formula, symmetry, system, functional, remark, result, experiment
SnS (010) surface, Pnma, 4.0 Å thick, r²SCAN, -, conduction band minimum below the vacuum level 3.84 eV, "SnS (Pnma): electron affinity = 3.65 eV (single crystal, 300 K, XPS and IPES)"
ScInO3, R32, "neutral scandium vacancy defect (Vac_{Sc}), 40-site supercell, all Δμ = 0 relative to the elemental phases", LDA, doubtful: it includes the strain energy of another functional's geometry, defect formation energy 14.33 eV, -
δ-WN (11-20) surface, -, 5.7 Å thick, GGA-PBE, -, work function φ 4.42 eV, WN (phase not stated): work function = 5 eV (capacitor top electrode material)
Li2Mg4GaAg, P4/mmm, -, GGA-PBE, -, mass density 3.230 g/cm^3; average nearest-neighbour interatomic distance 2.884 Å; average distance between Ag and its 8 nearest neighbours 2.879 Å; average distance between Ga and its 8 nearest neighbours 2.899 Å, -
ordered Mg0.25Zn0.75Te, I-42m, -, PBE0@PBE, -, theoretical energy band gap 3.04 eV, "Mg0.25Zn0.75Te (alloy, F-43m): band gap = 2.4 eV (UV-vis-NIR transmittance)"
SrSi2 (001) surface, P4132, 9.8 Å thick, r²SCAN, -, geometric slab thickness excluding atomic radii 8.541 Å, -
Rb4Al3GaO8, P-4m2, -, SevenNet-0+D3(BJ) (machine-learned potential), -, Γ-point frequency of the computational cell's topmost phonon branch 959.6 cm⁻¹, -
Ba2ScTaO6, P4/mmm, -, r2SCAN+D3(BJ), -, theoretical widest band gap in the vicinity of the Fermi level 1.496 eV; theoretical highest occupied to lowest unoccupied eigenvalue gap 1.496 eV, "Ba2ScTaO6 (Fm-3m): band gap = 4.66 eV (powder, diffuse reflectance)"
Ga3NPAs, P3m1, "substitutional sulfur impurity at the phosphorus site (S_{P}), 1/4 substitution", GGA-PBE, -, length of lattice vector a 3.767 Å; c 9.239 Å; average bond length at the dopant site (4 nearest neighbors) 2.441 Å; change in average atomic volume 1.363 %, -
PdBiSb (001) surface, P-1, 6.3 Å thick, WC, doubtful: it includes the strain energy of another functional's geometry, E_surf 0.42 J m-2, -
Pt, I4/mmm, "neutral interstitial carbon (C_{i}), (001)-oriented, in-plane biaxial strain of -1%, supercell size 27 atoms", GGA-PBE, doubtful, average DOS within approximately ±0.4 eV of the Fermi level 1.364 states/eV per atom, -
Sc2InAl2N5, R-3m, "substitutional zirconium impurity at the scandium site (Zr_{Sc}), x_Zr = 25%", AM05, doubtful, net spin magnetic moment per cell 0.225 μB; largest single-site spin moment (m_max) 0.113 μB, -
TiN, I4/mmm, "substitutional oxygen impurity at the nitrogen site (O_{N}), -1% biaxial strain in the (001) plane, 1/16 doping", GGA-PBEsol, -, average DOS within approximately ±0.4 eV of the Fermi level 0.382 states/eV per atom, -
IrPdGe, P4/nmm, -, RPBE, "doubtful: the average over energy may be far from the value at the Fermi level itself, and can even change the other way", average DOS within approximately ±0.4 eV of the Fermi level 0.674 states/eV per atom, -
HfWO4 (010) surface, Cmmm, 6.9 Å thick, LDA, -, average DOS within approximately ±0.2 eV of the Fermi level 0.673 states/eV per atom, -
o-HfO2 (100) surface, Pca21, 7.8 Å thick, HSE06@PBE, -, theoretical min. direct gap 5.936 eV, "bulk HfO2 (monoclinic, P21/c): smallest direct gap = 5.61 eV (powder, 300 K, diffuse reflectance)"
Cs5RbAu2Ge8, Pm, -, LDA, -, enthalpy of formation -0.36 eV per atom, -
WMoSe3Te, P3m1, "neutral selenium vacancy defect (Vac_{Se}) (site 1 of 3), 24-site supercell, all Δμ = 0 relative to the elemental phases", r2SCAN+D3(BJ), -, defect formation energy 3.61 eV, -
Pt2SSe2Te (010) surface, Cm, 3.8 Å thick, GGA-PBEsol, -, E_surf 0.61 J m-2, -
CdGa2GeN4, I-4, "neutral Ge-on-Cd antisite, 32-atom cell", PBE+D3(BJ), doubtful, net spin magnetic moment per cell 0.222 μB; largest single-site spin moment (m_max) 0.088 μB, -
Ba3SrMn4O12, P-3m1, -, SevenNet-l3i5 (machine-learned potential), not the ground state, volume 13.2 Å3/atom, -
FeCu3 (110) surface, P4/mmm, 5.4 Å thick, GGA-PBE, -, average DOS within approximately ±0.2 eV of the Fermi level 0.763 states/eV per atom; spin polarisation in the vicinity of the Fermi level -53.00 %; largest single-site spin moment (m_max) 2.924 μB, -
wurtzite InP (10-10) surface, -, 10.8 Å thick, vdW-DF-cx, -, valence band maximum below the vacuum level 5.22 eV, InP (F-43m): ionisation energy = 5.75 eV
AuInTe2, R3m, "substitutional platinum impurity at the gold site (Pt_{Au}), 1/7 substitution", GGA-PBEsol, -, average DOS within approximately ±0.4 eV of the Fermi level 0.219 states/eV per atom, -